HgGa2S4 (I-4): theory against experiment

### Direct gap
| source | value | notes |
|---|---|---|
| HSE06+D3 | 2.78 eV | calculated |
| HSEsol | 2.66 eV | calculated |
| expt. | 2.84 eV | smallest direct gap |
| expt. | 2.85 eV | smallest direct gap, single crystal, 300 K, approximate, onset of direct transitions, Schottky barrier photosensitivity spectrum |

### Density
| source | value | notes |
|---|---|---|
| HSE06+D3 | 5.1 g/cm³ | calculated |
| HSEsol | 5.02 g/cm³ | calculated |
| expt. | 5 g/cm³ | defect chalcopyrite |
| expt. | 4.95 g/cm³ | chalcopyrite type |

### Volume
| source | value | notes |
|---|---|---|
| HSEsol | 22.15 Å³/atom | calculated |
| HSE06+D3 | 21.79 Å³/atom | calculated |
| expt. | 22.21 Å³/atom | diffraction |

### Band gap
| source | value | notes |
|---|---|---|
| HSEsol | 2.66 eV | calculated |
| DD-RSH-CAM | 3.26 eV | calculated |
| HSE06+D3 | 2.78 eV | calculated |
| expt. | 2.84 eV | 300 K, same data interpreted as direct gap, unpolarized, optical measurements |
| expt. | 2.79 eV | indirect |